Simulation summary

Pd2AuGa (P4/mmm) by r²SCAN+rVV10 → B_0 176 GPa
Y₃Ni₆Zn₂ (#229) by r²SCAN+rVV10 → B_0 114 GPa
Sr2CuSn3 (Fmmm) by r2SCAN meta-GGA → B_0 45 GPa
B2 RhGa (Pm-3m) by r2SCAN meta-GGA → B_0 211 GPa
Sn₅Te₆ (#12) by r²SCAN+rVV10 → B_0 38 GPa
Mg₂₄ZnNi₇O₃₂ (#221) by r²SCAN+U → B_0 177 GPa
Mg₂ZnSb₂ (#156) by r2SCAN meta-GGA → B_0 49 GPa
Nb₃₆CrSi₂₃ (#25) by DFT (PBEsol) → B_0 206 GPa
ZrSe₃ (#11) by r²SCAN+D4 → B_0 34 GPa
BaPd3Au2 (P6/mmm) by r2SCAN meta-GGA → B_0 105 GPa
Ag3AuIn (Pnma) by r2SCAN meta-GGA → B_0 97 GPa
NiPt₃O₆ (#65) by r²SCAN+U+rVV10 → B_0 229 GPa
KLiS (#129) by r2SCAN meta-GGA → B_0 31 GPa
ε-Ag₂V₄O₁₁ by r²SCAN+rVV10 → B_0 92 GPa
Hf15ReO32 (Cm) by r2SCAN meta-GGA → B_0 246 GPa
ScPdGe (#189) by r2SCAN meta-GGA → B_0 132 GPa
SrYBiSe₄ (#10) by r²SCAN+rVV10 → B_0 43 GPa
Ag₂RuBr₆ (#148) by r²SCAN+rVV10 → B_0 23 GPa
LaIn₄ (#74) by r²SCAN+rVV10 → B_0 57 GPa
hexagonal Ni₂Si by r2SCAN meta-GGA → B_0 228 GPa [experiment: Ni2Si (Pbnm, Pnma): bulk modulus = 147 GPa (third-order Birch-Murnaghan fit to 75 GPa, X-ray diffraction)]
Zn₂NBr (#62) by r²SCAN+rVV10 → B_0 69 GPa
omega-phase Ti by r2SCAN meta-GGA → B_0 106 GPa [experiment: bulk modulus = 107 GPa (equation of state from high pressure-temperature diffraction)]
Bi₂O₂Se (#139) by r2SCAN meta-GGA → B_0 87 GPa
Ti₂InC (#194) by r2SCAN meta-GGA → B_0 138 GPa [experiment: bulk modulus = 148 GPa (211 MAX phase, hexagonal, powder, 300 K, high-pressure synchrotron XRD in DAC)]